Simulation summary

When NbRh2Al3 [#123] (-2% equibiaxial strain in (001)) is calculated with r2SCAN+rVV10, the electronic density of states near the Fermi level (within about 0.2 eV) is 0.364 states/eV per atom, the strain energy is 11.31 meV atom⁻¹ and the half-trace of the in-plane stress tensor (compression negative) is -6.269 GPa.
When TlNiF6 [R-3] is calculated with AM05, the electronic density of states near the Fermi level (within about 0.2 eV) is 0.401 states/eV per atom, the spin polarisation near the Fermi level is 99.81 % and the max. atomic spin moment ms is 0.737 μ_B.
Experiment gives unstrained KTaO3 (Pm-3m) a thermal conductivity of 13.1 W/(m K) (300 K). We ran PET-OMAD-S (machine-learned potential) on KTaO3 [#221] (+3.6% shear, axes [110] and [001]) and found that its orientation-averaged phonon thermal conductivity at room temperature is 13.83 W/mK and its directionally averaged lattice thermal conductivity at room temperature without isotope scattering is 13.91 W/mK.
When unstrained MgSiAs2 (I-42d) is measured, the optical gap is 1.83 eV (at an unstated temperature). When chalcopyrite MgSiAs2 (-2% equibiaxial strain in (110)) is calculated with hybrid DFT (HSE06), the calculated energy band gap is 1.68 eV.
When Hf3S [#167] (at the lattice parameters of Ti3S) is calculated with DFT (r2SCAN), the wavenumber of the lowest-lying optical phonon at the Brillouin zone centre (negative if imaginary) is 40.88 cm^-1.
Measurements on Al2Si2O7 (high-pressure phase) find a refractive index of 1.757 (at 589 nm, mean index, synthesised above about 100 kbar, possible OH content). When Al2Si2O7 [#12] is calculated with r2SCAN+D3(BJ), the wavenumber of the lowest-lying optical phonon at the Brillouin zone centre (negative if imaginary) is 45.84 cm^-1, the ⟨ε∞⟩ is 2.890 and the direction-averaged n(0) is 1.700.
We ran SevenNet-0+D3(BJ) (machine-learned potential) on alpha-N [#205] (P = 3 GPa) and found that its volume per atom is 15.1 Å³ per atom.
When MgLiCuSnS4 [I-4] is calculated with RS-DDH+SOC, the calculated energy band gap is 2.51 eV.